Calculated properties

* K1 Li1 O1 in Cmce, #64: MACE-MPA-0 (machine-learned potential) (remark: without LO-TO splitting) maximum zone-center phonon frequency (no LO-TO splitting) 643 cm-1
* Ir1 Pd3 Zn4 in P4/mmm, #123: MACE-MPA-0 (machine-learned potential) (remark: without LO-TO splitting) maximum zone-center phonon frequency (no LO-TO splitting) 189 cm-1
* AlNiP in P63/mmc: SevenNet-l3i5 (machine-learned potential) (remark: without LO-TO splitting) maximum zone-center phonon frequency (no LO-TO splitting) 457 cm-1
* Ca1 O6 Pd2 Sr1 in Amm2, #38: DFT-HSE06 (remark: without LO-TO splitting) maximum zone-center phonon frequency (no LO-TO splitting) 668 cm-1
* Li2 Sr1 Te2 in P3̄m1, #164: PET-OMat-S (machine-learned potential) (remark: without LO-TO splitting) maximum zone-center phonon frequency (no LO-TO splitting) 308 cm-1
* B7 Bi3 P2 Sb2 in R3m, #160, P = 5 GPa: DFT-r2SCAN (remark: without LO-TO splitting) maximum zone-center phonon frequency (no LO-TO splitting) 784 cm-1
* Cd3 S1 Te3 Zn1 in R3m, #160, +3% equibiaxial strain in (112̄0): DFT-HSE06 (remark: without LO-TO splitting) maximum zone-center phonon frequency (no LO-TO splitting) 254 cm-1
* zinc-blende boron monoarsenide, -1.5% [001] uniaxial strain: DFT (LDA) (remark: without LO-TO splitting) maximum zone-center phonon frequency (no LO-TO splitting) 710 cm-1; vs experiment: unstrained BAs (zinc blende, F-43m): highest zone-centre phonon 697.7 cm⁻¹ (single crystal, Raman spectroscopy)